Simulation summary

| compound | symmetry | case | functional | remark | result | experiment |
|---|---|---|---|---|---|---|
| Sc₂Cl₂I₃Br | P1 | - | HSE06+D3 | - | V/N 35.8 Å³ per atom | - |
| double perovskite NaLa₂TaO₆ | - | +3% uniaxial strain parallel to [100] | PBEsol | - | E_strain 5.816 meV atom⁻¹; uniaxial stress σ (positive in tension) 4.578 GPa | - |
| In5P4Sb | R3m | - | GAM | - | theoretical band gap 0.00 eV | - |
| AcInSe2 | P21/m | - | MACE-MPA-0+D3(BJ) (machine-learned potential) | - | V/N 27.8 Å³ per atom | - |
| Mg₂V₂O₇ | C2/m | - | LDA | - | theoretical minimum direct energy gap 2.644 eV | - |
| Sc₂O | P4/nmm | - | LDA | - | theoretical band gap 0.00 eV | - |
| La₂CoNiS₆ | R-3 | - | PBEsol | - | DOS within ~0.2 eV of EF 0.581 states/eV per atom; VRH shear modulus G 20.78 GPa; E_Hill 58.55 GPa; elastic stiffness coefficient c11 141.7 GPa; elastic stiffness coefficient c12 110.2 GPa; elastic stiffness coefficient c13 81.98 GPa | - |
| GaB3PAs3 | Cm | - | PET-OMat-S (machine-learned potential) | - | ΘD (elastic) 550.9 K | - |
| BAl₃P₃Sb | P3m1 | - | HSE06 | - | DOS within ~0.2 eV of EF 0.112 states/eV per atom; VRH shear modulus G 40.67 GPa; E_Hill 104.9 GPa; elastic stiffness coefficient c11 125.1 GPa; elastic stiffness coefficient c12 58.58 GPa; elastic stiffness coefficient c13 44.67 GPa | - |
| Li₃SbSe₄ | I-42m | using the Li₃SbS₄ cell parameters | HLE17 | - | theoretical band gap 1.70 eV | - |
| Al₂ZrO₅ | Cmcm | (001)-plane biaxial strain: +0.5% | r²SCAN | - | maximum distance from O to its first-shell neighbors 2.227 Å; strain component in the direction normal to (001) -0.547 % | - |
| Au₃InSb₂ | I4/mmm | sheared by +5.4% between the [100] and [001] axes | LDA | - | theoretical band gap 0.00 eV | - |
| SiGeBi2Se6 | P31m | - | HSE06+D3(BJ) | - | hole effective mass (harmonic mean over directions) 0.326 m_e; VRH shear modulus G 17.52 GPa; E_Hill 44.69 GPa; maximum zone-centre phonon frequency ω_max of the modelled cell 462.3 cm-1; mixing energy relative to SiBiSe₃ and GeBiSe₃ in the P-31m structure -1.061 meV atom⁻¹; Poisson's ratio νH in the Hill approximation 0.276 | - |
| MnCo₄Ga₃ | R-3m | - | HSE03 | - | magnetic moment 1.32 μ_B/atom | - |
| Cs₂SeF₂Cl₄ | I4/mmm | +2.25% uniaxial strain parallel to [110] | HSE06 | - | theoretical minimum direct energy gap 3.804 eV | - |
| BaRh2Cu3 | P6/mmm | - | HSE06 | - | elastic stiffness coefficient c33 200.1 GPa; elastic stiffness coefficient c44 48.97 GPa; Poisson's ratio νH in the Hill approximation 0.349; longitudinal acoustic velocity (polycrystalline average) 4.049 km s⁻¹; transverse wave speed cT in a polycrystalline solid 1.951 km s⁻¹; ΘD (elastic) 255.2 K | - |
| HgCd₄Se₄Te | Imm2 | - | LDA | - | bulk modulus B0 54 GPa | - |
| Cd₂Mg₂SSe₃ | P3m1 | - | TASK | - | hole effective mass (harmonic mean over directions) 0.560 m_e | - |
| Mg2AgInSe4 | Cm | - | HSE06 | - | V/N 27.3 Å³ per atom | - |
| Cu2ZnSiS2Te2 | C2 | - | PBEsol | without LO-TO splitting | highest-frequency Γ mode without LO–TO splitting 453 cm-1 | - |
| ZnAlAsS | R3m | - | r²SCAN | - | lowest Γ-point phonon frequency excluding acoustic modes (imaginary reported as negative) 74.43 cm-1; average high-frequency dielectric constant 6.755; directionally averaged long-wavelength refractive index 2.599 | - |
| Al₄GeHfO₁₀ | Amm2 | 5 GPa | HSE06 | - | lowest Γ-point phonon frequency excluding acoustic modes (imaginary reported as negative) 127.6 cm-1 | - |
| HfPd5 | P2/m | - | PET-MAD-S 1.6 (machine-learned potential) | - | V/N 15.7 Å³ per atom | - |
| BaSrFe₂S₆ | Fm-3m | - | r²SCAN | - | theoretical band gap 0.00 eV | - |
| Ni₂CuAl₃ | Cmmm | 10 GPa | HSE06 | - | V/N 11.5 Å³ per atom | - |
| MgSnTe₂ | R-3m | - | PBEsol | - | elastic stiffness coefficient c33 70.06 GPa; elastic stiffness coefficient c44 32.56 GPa; Poisson's ratio νH in the Hill approximation 0.281; longitudinal acoustic velocity (polycrystalline average) 3.740 km s⁻¹; transverse wave speed cT in a polycrystalline solid 2.065 km s⁻¹; ΘD (elastic) 223.8 K | - |
| BaFe2O6 | P-31m | - | r2SCAN+SOC | not the ground state | largest local magnetic moment (spin contribution) 2.462 μB; largest absolute orbital contribution to an atom's magnetic moment 0.003 μB | - |
| VPSe | Immm | - | r²SCAN | - | magnetic moment 0.26 μ_B/atom | - |
| Sn3S2Se4 | Cm | +1% biaxial strain in the (001) plane | rVV10 | without LO-TO splitting | highest-frequency Γ mode without LO–TO splitting 272 cm-1 | - |
| TlGeSbCl₆ | P312 | - | PBEsol | - | bulk modulus B0 17 GPa | - |
| AgCuBi | I4mm | - | r²SCAN | - | bulk modulus B0 76 GPa | - |
| L21 MnCu₂Al | - | - | r²SCAN | - | DOS within ~0.2 eV of EF 0.312 states/eV per atom; average electron speed at the Fermi level 8.379 10⁵ m/s; spin polarization P close to the Fermi level -10.33 %; largest local magnetic moment (spin contribution) 3.863 μB | ordered moment = 3.7 μB (for Mn, 77 K, neutron diffraction) |